Within r2SCAN+rVV10, the lithium nickel nitride LiNiN (Pmma, orthorhombic) is found to have a calculated density of 4.15 g/cm3, a cohesion energy of 3.93 eV atom⁻¹ and a N(E_F) of 0.269 per eV per atom.
Within our DFT code (r2SCAN), SnS grown at 650 °C (anion share 1) with Na at a doping level of 10^19.3 cm⁻³ is found to have a log10 of the hole concentration in cm⁻³ of 20.34, a log10 of the compensating charge concentration in cm⁻³ of 14.79, a log₁₀(solubility/cm⁻³) of 20.68 and a dopant chemical potential relative to saturation of -0.383 eV.
Cu7Cs2Te2Se4 (P4mm, tetragonal) (element: Cu, temperature: 600, vacancies: 0) was studied in PET-MAD, by classical dynamics, where its log₁₀ of the copper tracer diffusion coefficient D* (or its upper limit) in the pristine crystal at 600 K, from MD with a universal interatomic potential equals -6.30 cm²/s and its activation energy for Cu diffusion in the perfect crystal from MD with a universal potential equals 0.31 eV.
Within VASP (PBEsol), GaP grown at 600 °C (anion share 0.7) with Zn at a doping level of 10^15.5 cm⁻³ (remark: an upper limit) is found to have a log10 of the compensating charge concentration in cm⁻³ of 12.
Ca3O4H2 (R-3m, rhombohedral) was studied in r2SCAN+rVV10, where its E_f equals -2.59 eV atom⁻¹.
Within r2SCAN, K2PbBe2F8 (R-3m) is found to have an E_f of -3.21 eV atom⁻¹.
Within RPBE, a (110)-oriented surface of samarium cobalt silicide SmCoSi2 (Cmcm, orthorhombic) (remark: on (110), nearest to Si) is found to have a dissociative adsorption barrier of gas-phase N2 (RPBE) of 1.21 eV, a dissociation barrier of adsorbed N2 (RPBE) of 1.61 eV, a RPBE energy of the N2 dissociation transition state relative to the gas-phase molecule and clean surface of 1.21 eV and an E_ads(dissociated N2, adjacent fragments, RPBE) of -0.07 eV.
A (111)-oriented surface of lanthanum ruthenium boride LaRuB2 (Pnma, orthorhombic) was studied in PBE, where its WF equals 3.21 eV.
Within B3LYP-D3(BJ), N,N,N′,N′,N′′,N′′,1-heptamethylsilanetriamine at 260 °C is found to have a transition-state energy on oxide of 0.36 eV and a reaction energy on oxide of -0.87 eV.
the lead thorium iodide PbThI6 (Amm2, orthorhombic) was studied in r2SCAN+rVV10, where its magnetic moment per atom equals 0.00 Bohr magnetons per atom.
Within our DFT code (PBEsol), HfO2: the (−111) surface of monoclinic HfO2 with 1 C, 2 F and 3 H added, structure e04a13 is found to have an energy relative to the initial configuration of -6.31 eV.
The neutral zinc vacancy in barium zincate (P3_121, trigonal) (Zn-rich) was studied in r2SCAN, where its formation energy equals 5.25 eV.
Within r2SCAN, LiI·H2O (Amm2, orthorhombic) is found to have an E_f of -1.16 eV atom⁻¹. In the lab, LiI(H2O)1 (phase not stated) shows a formation enthalpy of -141.09 kcal/mol (298 K).
the Au overlayer on Ag(111) (−2% applied strain) was studied in our DFT code (PBE), where its ε_d − E_F equals -3.65 eV, its E_exch with layer 2 (minimum) equals -0.06 eV, its oxygen reduction reaction (ORR) overpotential equals 0.841 V and its electrochemical dissolution potential equals 1.56 V.
ordered SrZr0.2Ti0.8O3 (R-3m, rhombohedral) was studied in HSE06, where its calculated band gap equals 3.54 eV. Experimentally, SrZr0.2Ti0.8O3 (alloy, Pm-3m) has a band gap of 3.19 eV (nanostructure, UV-visible absorption onset).
Within r2SCAN, CuIn (C2/m) is found to have a calculated density of 8.57 g/cm3, an energy relative to competing phases of 22 meV atom⁻¹, a cohesion energy of 3.18 eV atom⁻¹ and a N(E_F) of 0.24 per eV per atom.
bismuth oxysulfide (Pnnm, orthorhombic) was studied in r2SCAN+D4, where its E_f equals -1.10 eV atom⁻¹.
Rh2SmB2C (I4/mmm, tetragonal) was studied in r2SCAN, where its calculated density equals 8.65 g/cm3, its energy relative to competing phases equals -18 meV atom⁻¹ and its N(E_F) equals 0.33 per eV per atom.
germanium containing 10^20.45 gallium atoms per cm³, grown in a 10^−4 bar hydrogen atmosphere at 600 °C and then heat-treated at 600 °C was studied in our DFT code (r2SCAN) (remark: in holes, at the solubility limit), where its log10 of the maximum achievable doping in cm⁻³ equals 20.75.
Within VASP (PBEsol with hybrid band edges), GaSb grown at 700 °C (anion share 0.65) with Zn at a doping level of 10^19.4 cm⁻³ (remark: in holes, at the solubility limit) is found to have a log10 of the maximum achievable doping in cm⁻³ of 20.38.
Ti2Nb2CuZn intermetallic (Pmma, orthorhombic) was studied in r2SCAN, where its atomic volume equals 15.9 Å^3/atom.
KBa4Au5 intermetallic (Cmcm, orthorhombic) was studied in PBE, where its atomic volume equals 34.2 Å^3/atom.
ArHgAs4O6 (P6/mmm, hexagonal) was studied in vdW-DF3-opt2, where its calculated density equals 3.74 g/cm3 and its energy relative to competing phases equals 158 meV atom⁻¹.
Within r2SCAN, the (20-1) surface of Sm2RhSi2 (C2/m) is found to have an E_surf of 0.94 J m-2.